CHGNet 0.3.0 (machine-learned potential) run on ilmenite NaSbO3 (R-3) finished: volume = 13.6 Å³/atom; vs experimental value: volume 12.92 Å³/atom (diffraction)
PET-MAD-S 1.6 (machine-learned potential) run on lithium osmate (R-3c, No. 167), -1.5% biaxial strain in the (10-10) plane finished: volume = 9.6 Å³/atom
DFT-PBEsol run on HfSnO4 (Cmmm) finished: volume = 12.4 Å³/atom
DFT-PBEsol run on Sc2CO (R-3m, No. 166), +1.6% biaxial strain in the (0001) plane finished: volume = 12.0 Å³/atom
CHGNet 0.3.0 (machine-learned potential) run on Zn5SSe2Te2 (Imm2, No. 44), -0.8% uniaxial strain along [100] finished: volume = 25.2 Å³/atom
DFT-PBEsol run on L10 NiFe, +2% biaxial strain in the (110) plane finished: volume = 10.9 Å³/atom; vs experimental value: unstrained NiFe (P4/mmm): volume 11.49 Å³/atom (diffraction)
DFT-PBEsol run on PdSeS (P21/c, No. 14) finished: volume = 20.2 Å³/atom
DFT (LDA) run on Sc2InN3 (I4/mmm, No. 139) finished: volume = 11.4 Å³/atom
DFT-PBEsol run on GeSi2O6 (C222), +0.8% biaxial strain in the (001) plane finished: volume = 14.7 Å³/atom
PET-OMat-S (machine-learned potential) run on Co2OS (R3m, No. 160) (remark: doubtful: it relaxed to a cell whose proportions differ from the given one's by over 8%) finished: volume = 12.7 Å³/atom
DFT-PBE run on Sr2ZrTiO6 (P4mm, No. 99) finished: volume = 13.6 Å³/atom
SevenNet-l3i5 (machine-learned potential) run on Sr3Ir2O7 (Ccce, No. 68), -1% uniaxial strain along [100] finished: volume = 13.6 Å³/atom